First-principles data

triclinic Au2PbF8 (space group P-1)
functional: r2SCAN+rVV10
lattice thermal conductivity along a at 300 K by the Boltzmann equation in r2SCAN: 2.08 W/(m K)
lattice thermal conductivity along b at 300 K by the Boltzmann equation in r2SCAN: 1.34 W/(m K)
lattice thermal conductivity along c at 300 K by the Boltzmann equation in r2SCAN: 2.02 W/(m K)
free path beyond which half of the heat is carried at 300 K by the Boltzmann equation in r2SCAN: 14.2 nm
mean lattice thermal conductivity with one isotope of each element at 300 K by the Boltzmann equation in r2SCAN: 2.15 W/(m K)
share of the heat-carrying phonons' scattering that is by four-phonon collisions at 300 K by the Boltzmann equation in r2SCAN: 13.3 %

tetragonal thulium orthophosphate (space group I41/amd)
functional: DFT-HSE06
remark: 4f levels left out
theoretical least direct gap: 8.20 eV

hexagonal Ru3Sc5 (space group P63/mcm)
functional: DFT-r2SCAN
volume: 19 Å³ per atom

double perovskite MnNiLu2O6
functional: r2SCAN+U
density: 8.83 g/cm³
energy above competing phases: -13 meV/atom

tetragonal Ga2Zr2Mg (space group P4/mbm)
functional: DFT-r2SCAN
shear modulus: 69 GPa
Young's modulus: 171 GPa

Tl3SbS3 (space group R3m)
functional: DD-r2SCANH with spin-orbit coupling
theoretical band gap: 1.8 eV
expt.: band gap 1.78 eV (optical spectroscopy)

monoclinic La2Sr2O5 (space group C2/m)
functional: DFT-HSE06
theoretical least direct gap: 4.97 eV

orthorhombic sodium gallate (space group Pna21)
functional: r2SCAN+rVV10
bulk modulus: 83 GPa

NaRu2O4 (space group Pnma)
functional: DFT-r2SCAN
formation energy: -1.3 eV per atom

orthorhombic calcium metaplumbate (space group Pnma)
functional: DFT-r2SCAN
remark: without LO-TO splitting
highest zone-center phonon: 601 cm⁻¹

monoclinic GaNa3S3 (space group P21/c)
functional: DFT-r2SCAN
formation energy: -1.2 eV per atom

hexagonal Sn3Ti10Sb3 (space group P-62m)
functional: DFT-PBEsol
formation energy: -0.5 eV per atom

L21 GaVCo2
functional: r2SCAN+DMFT at 600 K with a fixed double counting
resistivity's change with a tenth of the assumed scattering rate: 30 %
paramagnet's electronic thermal conductivity at 600 K by DMFT: 9.1 W/(m K)

1T-CrTe2 (space group P-3m1)
functional: r2SCAN+rVV10
remark: the magnetic order is undecided
largest atomic moment: 2.96 μB
magnetisation: 0.38 T
size of the spin polarisation at Fermi level: 29 %
lead of parallel spins over the best other order: 2 meV per magnetic atom
expt.: saturation moment per atom 0.7 μB (magnetisation)

YPd4AuAl2 (space group I4/mmm)
functional: Meep, on r2SCAN
wire-grid extinction ratio at 248 nm: 22.7 dB
wire-grid transmittance at 248 nm: 44 %

orthorhombic SnIn2ZnO6 (space group Ibca)
functional: DFT-r2SCAN
density: 6.83 g/cm³
energy above competing phases: 29 meV/atom
cohesive energy: 4.41 eV/atom

orthorhombic ZrHfO (space group Pmn21), (1 1 1) surface plane
functional: DFT-r2SCAN
surface energy: 1.8 J/m²

orthorhombic Er4Sb3Te (space group Pmmm)
functional: r2SCAN+D4
remark: 4f moments left out
magnetic moment: 0.0 μB per atom

trigonal Mg2SrAs2 (space group P-3m1)
functional: TASK
theoretical excess of the least direct gap over the band gap in TASK: 0.85 eV

orthorhombic Al2ZnGeN4 (space group Pmn21)
functional: r2SCAN+rVV10
formation energy: -1.0 eV per atom

orthorhombic vanadium monoxide (space group Pmmn)
functional: r2SCANh
theoretical least direct gap: 3.25 eV
density: 5.66 g/cm³
expt.: VO (rock-salt, Fm-3m): density 5.758 g/cm³ (287 K)

Y3InSe6 (space group R3)
functional: AMSET without the carriers' screening of phonons (r2SCAN's bands fitted to HSE06's, with spin-orbit coupling)
share of polar phonons in the pure crystal's scattering of electrons at 600 K: 98 %
ratio of the best axis's peak power factor with electrons at 600 K by AMSET to the worst axis's at that doping: 2.8
peak power factor with electrons at 600 K by AMSET along the best axis: 7.7 μW/(cm K²)
conductivity with 10¹⁹ electrons per cm³ at 600 K by AMSET: 5 S/cm
mobility with 10¹⁹ electrons per cm³ at 600 K by AMSET: 3 cm²/(V s)

monoclinic UBa2O5 (space group C2/c), (1 0 0) surface plane
functional: DFT-r2SCAN
surface energy: 0.6 J/m²

rhombohedral Zr3N2 (space group R-3c)
functional: r2SCAN with the coupling to phonons
Sommerfeld coefficient γ in r2SCAN, with any correction for spin-orbit coupling: 5.93 mJ/(mol K²)

chalcopyrite silver aluminium sulfide, window: 150 450
functional: DFT-HSE06
strongest Raman line between 150 and 450 cm⁻¹ in HSE06: 290 cm⁻¹
scattering efficiency of the strongest Raman line between 150 and 450 cm⁻¹ in HSE06: 348.1 10⁻⁹ per cm and steradian
scattering efficiency of all the Raman lines between 150 and 450 cm⁻¹, longitudinal ones aside, in HSE06: 492.8 10⁻⁹ per cm and steradian
share of the strongest Raman line between 150 and 450 cm⁻¹ in the spectrum's area, in HSE06: 49 %
highest vibration at Γ, without the longitudinal shift, in HSE06: 439 cm⁻¹

cubic Zr3ScN4 (space group Pm-3m)
functional: phonons alone in r2SCAN, at 300 K
mean free path of electrons at 300 K in r2SCAN: 6.7 nm

trigonal Al2SiTe (space group P-3m1)
functional: r2SCAN+rVV10
volume: 26 Å³ per atom

orthorhombic ZnY2BaO5 (space group Pnma), spin polarization neglected
functional: r2SCAN+U
formation energy: -3.2 eV per atom

orthorhombic In2IrLa (space group Cmcm), (1 1 2) surface plane
functional: DFT-PBEsol
work function: 3.8 eV

trigonal lanthanum gallium silicate (space group P3)
functional: DFT-HSE06
theoretical least direct gap: 5.56 eV
theoretical band gap with spin-orbit coupling: 5.54 eV
density: 5.72 g/cm³
energy above competing phases: 1 meV/atom
expt.: La3Ga5SiO14 (langasite, P321): density 5.739 g/cm³ (single crystal)

tetragonal AlInMgSe4 (space group I-4)
functional: r2SCAN+rVV10
theoretical band gap: 2.4 eV

triclinic potassium tetraborate (space group P-1)
functional: PBE0
theoretical band gap: 7.3 eV